Computed values

r2SCAN+rVV10 gives AlSbO4 (space group I41md) a V/N of 10.2 Å^3/atom.

r2SCAN predicts that VAlB3 (vanadium aluminum boride) (space group Cmcm) has an E_f of -0.35 eV/atom.

r2SCAN predicts that Li2Mg4GeAs2 (space group P-3m1) has a mass density of 3.02 g/cm^3, an energy relative to competing phases of 12 meV/atom and an E_coh of 2.88 eV/atom.

r2SCAN gives RbCaScF6 (space group Ima2) a V/N of 19.6 Å^3/atom.

r2SCAN+rVV10 gives RbMo2Br4Cl3 (space group C2) an E_f of -1.22 eV/atom.

r2SCAN predicts that CaBeSi (calcium beryllium silicide) (space group P6_3/mmc) has a mass density of 2.25 g/cm^3, an E_coh of 3.91 eV/atom and a N(E_F) of 0.211 per eV per atom.

r2SCAN predicts that Nb4Co5Ni2Ga4 intermetallic (space group I-42m) has a magnetic moment per atom of 0.44 μB per atom.

r2SCAN predicts that PbBiO2F (space group P-1) has a mass density of 8.71 g/cm^3, an energy relative to competing phases of 0 meV/atom and an E_coh of 4.00 eV/atom.

r2SCAN+U+rVV10 predicts that KNiCl3 (potassium nickel trichloride) (space group P6_3/mmc) has a V/N of 23.3 Å^3/atom. When KNiCl3 (P63cm) is measured, the volume is 23.80 Å³/atom (diffraction).

r2SCAN predicts that Cd3MnTe2Se2 (space group C2) has a V/N of 30.9 Å^3/atom.

HSE06 predicts that RbLiBeF4 (rubidium lithium beryllium fluoride) (space group P6_3) has a calculated direct band gap of 9.24 eV.

optB86b-vdW predicts that AuIBr (space group P-1) has an E_f of -0.05 eV/atom.

r2SCAN predicts that BaMn2P2 (space group P-3m1) has a max. atomic moment of 3.91 μB, a μ_0M_s of 0.00 T and an energy gain of the FM state over the most stable alternative spin configuration of -329 meV per magnetic atom. Measurements on BaMn2P2 (I4/mmm) find an ordered moment of 4.2 μB (for Mn, give or take 0.1, at a low temperature).

HSE06 gives Na5AuSb2 (sodium gold antimonide) (space group Pmma) a calculated band gap E_g of 0.32 eV.

LAK predicts that Li3P (lithium phosphide) (space group R3m) has a magnetic moment per atom of 0.00 μB per atom.

r2SCAN+U predicts that Fe2P2O7 (ferrous pyrophosphate) (space group Pmn2_1) has a calculated band gap E_g of 3.15 eV.